Compound	Symmetry	System	experimental value	Method	Remark	Result
Ga2B4N5P	P3m1	in the unit cell of Al2B4N5P	-	DFT-LDA	doubtful	density of states within about 0.4 eV of the Fermi level 0.199 states/eV per atom
SrNiIn	Pnma	in the unit cell of SrPtIn	-	DFT (PBEsol)	-	density of states within about 0.4 eV of the Fermi level 0.684 states/eV per atom
Sr2CaRhS6	P21/c	-	-	DFT (PBEsol)	-	density of states within about 0.4 eV of the Fermi level 0.552 states/eV per atom
Ni3AlAg2Cu9	Cm	-	-	HSE06 hybrid DFT	-	density of states within about 0.4 eV of the Fermi level 0.257 states/eV per atom; spin polarisation near the Fermi level -10.69 %; largest spin moment on one atom 0.698 μB
V8Ga4BC3	R3m	-1.6% (0001) biaxial strain	-	r2SCAN meta-GGA	-	density of states within about 0.4 eV of the Fermi level 0.473 states/eV per atom; energy relative to the unstrained cell 6.981 meV/atom; mean in-plane stress, positive in tension -6.169 GPa
Ti3Co2Si3	Cmcm	uniaxial [010] strain of +2.4%, laterally clamped	-	r2SCAN meta-GGA	-	density of states within about 0.4 eV of the Fermi level 0.748 states/eV per atom; energy relative to the unstrained cell 6.221 meV/atom; uniaxial stress, positive in tension 6.492 GPa
Nb2VN3	Cm	+2.4% uniaxial strain along [100]	-	TPSS	-	density of states within about 0.4 eV of the Fermi level 0.284 states/eV per atom
Ba3HfZr2P6	C2/m	-	-	DFT (PBEsol)	-	density of states within about 0.4 eV of the Fermi level 0.233 states/eV per atom; shear modulus (Hill average) 44.77 GPa; Young's modulus (Hill average) 112.5 GPa; Poisson's ratio (Hill average) 0.257; longitudinal speed of sound in a polycrystal 4.946 km/s; transverse speed of sound in a polycrystal 2.830 km/s
MgCdScN	R3m	-	-	HSE06 hybrid DFT	-	density of states within about 0.4 eV of the Fermi level 0.370 states/eV per atom
Nb2TaIrO8	Imm2	-	-	r2SCAN meta-GGA	-	density of states within about 0.4 eV of the Fermi level 0.329 states/eV per atom
Ti4GeN2	Cmcm	+3% uniaxial strain along [100]	-	mBEEF	-	density of states within about 0.4 eV of the Fermi level 0.463 states/eV per atom
WSn2	Fddd	in the unit cell of CrSn2	-	r2SCAN meta-GGA	-	density of states within about 0.4 eV of the Fermi level 0.373 states/eV per atom
Sc2Ta2BC2	P1	-	-	OFR2	-	density of states within about 0.4 eV of the Fermi level 0.399 states/eV per atom
MgCu5S5Se	P3m1	-	-	HSE06 hybrid DFT	-	density of states within about 0.4 eV of the Fermi level 0.509 states/eV per atom
In5Ga2SbN8	P3m1	in the unit cell of In5Ga2AlN8	-	TPSS	-	density of states within about 0.4 eV of the Fermi level 0.127 states/eV per atom
FePd2Au	P4/mmm	spins 120° spiral	-	DFT (PBEsol)	-	density of states within about 0.4 eV of the Fermi level 0.848 states/eV per atom; largest spin moment on one atom 3.021 μB; energy relative to the parallel start 94.43 meV per Fe atom
MoV3S4Se4	P3m1	-	-	SCAN+rVV10	-	density of states within about 0.4 eV of the Fermi level 0.514 states/eV per atom; spin polarisation near the Fermi level 27.35 %; largest spin moment on one atom 1.112 μB
Mo10CuRhAl4	I-42m	-	-	N12	-	density of states within about 0.4 eV of the Fermi level 0.635 states/eV per atom
Pb2CdSnTe4	I4/mmm	-	-	DFT (PBEsol)	doubtful	density of states within about 0.4 eV of the Fermi level 0.188 states/eV per atom
V15Cr	Cmmm	-	-	DFT (PBEsol)	-	density of states within about 0.4 eV of the Fermi level 1.537 states/eV per atom
La2IrIn8	P4/mmm	+2% strain applied along the [110] axis	-	DFT-LDA	-	density of states within about 0.4 eV of the Fermi level 0.439 states/eV per atom
Pd2AlGe	P21/c	on the lattice of Pd2AlSn	-	r2SCAN meta-GGA	-	density of states within about 0.4 eV of the Fermi level 0.304 states/eV per atom
LuCu6O8	Fm-3m	-	-	optB86b-vdW	-	density of states within about 0.4 eV of the Fermi level 0.450 states/eV per atom
TiTa3Si2C6	P3m1	-	-	r2SCAN+rVV10	-	density of states within about 0.4 eV of the Fermi level 0.235 states/eV per atom
ZrMn6GaSi5	P-6m2	-	-	PBEsol+SOC	-	density of states within about 0.4 eV of the Fermi level 0.741 states/eV per atom; largest spin moment on one atom 1.767 μB; largest orbital moment on one atom, in size 0.022 μB
Co2B (dicobalt boride)	I4/mcm	ferromagnetic	Co2B (tetragonal I4/mcm): ordered moment = 0.76 μB (for Co, magnetization)	AM05	-	density of states within about 0.4 eV of the Fermi level 1.049 states/eV per atom; spin polarisation near the Fermi level -51.07 %; largest spin moment on one atom 1.027 μB
TaVS4	C2/m	-	-	DFT-LDA	-	density of states within about 0.4 eV of the Fermi level 0.635 states/eV per atom; spin polarisation near the Fermi level -7.74 %; largest spin moment on one atom 0.780 μB
HgScAu	Cmcm	-	-	HSE06 hybrid DFT	-	density of states within about 0.4 eV of the Fermi level 0.433 states/eV per atom; energy relative to the P-62m structure -23.66 meV/atom
PbWO3	Cmmm	-	-	r2SCAN-L	-	density of states within about 0.4 eV of the Fermi level 0.440 states/eV per atom
VPdPt	Fddd	-	-	mBEEF	-	density of states within about 0.4 eV of the Fermi level 0.726 states/eV per atom
Ta2Ir5RuC4	I4/mmm	-	-	r2SCAN meta-GGA	-	density of states within about 0.4 eV of the Fermi level 0.384 states/eV per atom
Sn2GeTeSe3	P1	P1 order with 42% unlike pairs	-	DFT (PBEsol)	-	density of states within about 0.4 eV of the Fermi level 0.360 states/eV per atom; energy relative to the Cm order -0.722 meV/atom